Computed values

| Compound | Space group | System | measured | Functional | Remark | Result |
|---|---|---|---|---|---|---|
| Sc3RuPt2 | P-3m1 | (10-10)-oriented surface, film thickness 11.8 Å | - | DFT-PBEsol | - | electron work function 3.62 eV |
| InGaPAs | P-4m2 | Sb on the P site (SbP) (next to 4 In), 1 out of 8 | - | evGW@r2SCAN | - | computed widest band gap in the vicinity of the Fermi level 1.026 eV; computed gap between the highest occupied and lowest unoccupied levels 1.026 eV |
| Pb4CdTe5 | C2/m | (100)-oriented surface, film thickness 15.4 Å | - | DFT (r2SCAN) | - | IP 4.66 eV |
| Li2NiO2 | P-3m1 | (0001) surface, 9.9 Å film | - | PBEsol+U | - | net magnetization 0.40 μB per atom |
| CrV2S4 | P-1 | Zr substituting for V, 1 in 8 | - | DFT (r2SCAN) | doubtful | D(E) averaged from about 0.4 eV below to about 0.4 eV above EF 0.364 states/eV per atom; spin polarization P close to the Fermi level 0.80 %; cell spin magnetic moment 4.649 μB; maximum atom-resolved spin moment 2.871 μB |
| Sc4InGaN2 | P-6m2 | neutral N interstitial (N_i), supercell size: 32 atoms | - | BEEF-vdW | - | D(E) averaged from about 0.4 eV below to about 0.4 eV above EF 0.470 states/eV per atom |
| RuPtO4 | P21/c | - | - | DFT-PBEsol | - | E_f -0.84 eV/atom |
| HfNbAg | P4/nmm | (100)-oriented surface, film thickness 5.1 Å | - | DFT (r2SCAN) | - | D(E) averaged from about 0.2 eV below to about 0.2 eV above EF 0.877 states/eV per atom |
| In5GaP5Sb | Pmm2 | neutral vacant P site (VP) (site 4 of 5), supercell size: 24 atoms | - | hybrid DFT (HSE06) | - | computed gap between the highest occupied and lowest unoccupied levels 0.000 eV |
| Na2CdSiSe4 | I-4 | - | - | DFT-PBEsol | - | Debye temperature from elastic constants 144.8 K |
| Sr4RhAg | C2/c | (010)-oriented surface, film thickness 14.4 Å | - | DFT (r2SCAN) | - | electron work function 2.63 eV |
| LaZn4 | Cmcm | (100)-oriented surface, film thickness 12.5 Å | - | HISS | - | computed band gap 0.00 eV |
| NiCuSn6 | R-3 | Pd on the Ni site (PdNi), 1 out of 4 | - | DFT-PBEsol | - | D(E) averaged from about 0.4 eV below to about 0.4 eV above EF 0.440 states/eV per atom |
| MgTaRu2 | Fm-3m | (110)-oriented surface, film thickness 4.4 Å | - | PET-OMAD-S (machine-learned potential) | - | surface energy per unit area 2.18 J m-2 |
| Ge6Si5C3 | Cm | neutral vacant C site (VC) (next to 1 Ge and 3 Si), supercell size: 28 atoms | - | r2SCAN+SOC | - | D(E) averaged from about 0.4 eV below to about 0.4 eV above EF 0.132 states/eV per atom |
| AgCu2MnSe4 | I-42m | Cd substituting for Ag, 1 in 4 | - | DFT (r2SCAN) | - | D(E) averaged from about 0.4 eV below to about 0.4 eV above EF 0.526 states/eV per atom; spin polarization P close to the Fermi level 44.76 %; cell spin magnetic moment 9.071 μB; maximum atom-resolved spin moment 3.533 μB |
| PrMnGe | P4/nmm | (100)-oriented surface, film thickness 4.0 Å | - | DFT-PBEsol | - | net magnetization 1.83 μB per atom |
| RaMg2S3 | Immm | (010)-oriented surface, film thickness 10.4 Å | - | hybrid DFT (HSE06) | - | surface energy per unit area 0.43 J m-2 |
| ThTl2Au2Te4 | C2/m | Pb substituting for Tl, 1 in 8 | - | PET-MAD-S 1.6 (machine-learned potential) | - | substitution energy 0.36 eV |
| VPO5 | P4/nmm | ultrathin sheet, 2 layers thick | - | LDA (VWN) | - | computed band gap 1.54 eV |
| Rb2ZrCl2I4 | C2/m | Nb on the Zr site (NbZr), 1 out of 4 | - | PET-OMat-S (machine-learned potential) | - | substitution energy 2.81 eV |
| W2TiSi2C5 | P3m1 | neutral W vacancy (site 1 of 2), 40-atom cell | - | hybrid DFT (HSE06) | - | D(E) averaged from about 0.4 eV below to about 0.4 eV above EF 0.255 states/eV per atom |
| In5AlN5As | P3m1 | neutral In interstitial, 36-atom cell, from the pure elements | - | hybrid DFT (HSE06) | doubtful: it includes the strain energy of another functional's geometry | defect formation enthalpy ΔHf 1.20 eV |
| half-Heusler ZrRuSb | - | Ge on the Sb site (GeSb), 1 out of 8 | - | SG4 | - | D(E) averaged from about 0.4 eV below to about 0.4 eV above EF 1.115 states/eV per atom |
| Zr4Ag3AuZn8 | Imm2 | - | - | SG4 | doubtful: it includes the strain energy of another functional's geometry | ΔH_mix relative to ZrAuZn2 (Cmcm) and ZrAgZn2 (Cmcm) 1.053 meV/atom |
| rock-salt PbSe | Fm-3m | - | longitudinal speed of sound = 3200 m/s, or 3.2 km/s (300 K, ultrasonic pulse-echo), transverse speed of sound = 1750 m/s (300 K, ultrasonic pulse-echo), Debye temperature = 153 K (rock salt, ceramic, calorimetric, low-temperature heat capacity) | MACE-MPA-0 (machine-learned potential) | - | polycrystalline longitudinal elastic wave velocity vl 3.047 km s⁻¹; transverse wave speed cT in a polycrystalline solid 1.673 km s⁻¹; Debye temperature from elastic constants 178.3 K |
| Y2HfN3 | P-3m1 | neutral vacant N site (VN) (next to 3 Hf and 3 Y), vs. pure elements, 24 atoms/cell | - | r2SCAN+rVV10+SOC | - | defect formation enthalpy ΔHf 4.67 eV |
| RbCuO2 | C2/c | (100)-oriented surface, film thickness 15.9 Å | - | HSEsol | - | computed band gap 2.18 eV |
| BaAgSF | P4/nmm | - | - | DD-r2SCANH | - | computed widest band gap in the vicinity of the Fermi level 3.279 eV; computed gap between the highest occupied and lowest unoccupied levels 3.279 eV |
| FeCo5Al6 | Cmmm | (010) surface, 12.0 Å film | - | DFT-PBEsol | - | surface energy per unit area 2.59 J m-2 |
| Ba3Ag2Sn2 | C2/m | (010)-oriented surface, film thickness 12.4 Å | - | DFT (r2SCAN) | - | computed band gap 0.00 eV |
| Nb5C4N | R-3m | - | - | DFT-PBEsol | - | D(E) averaged from about 0.4 eV below to about 0.4 eV above EF 0.382 states/eV per atom |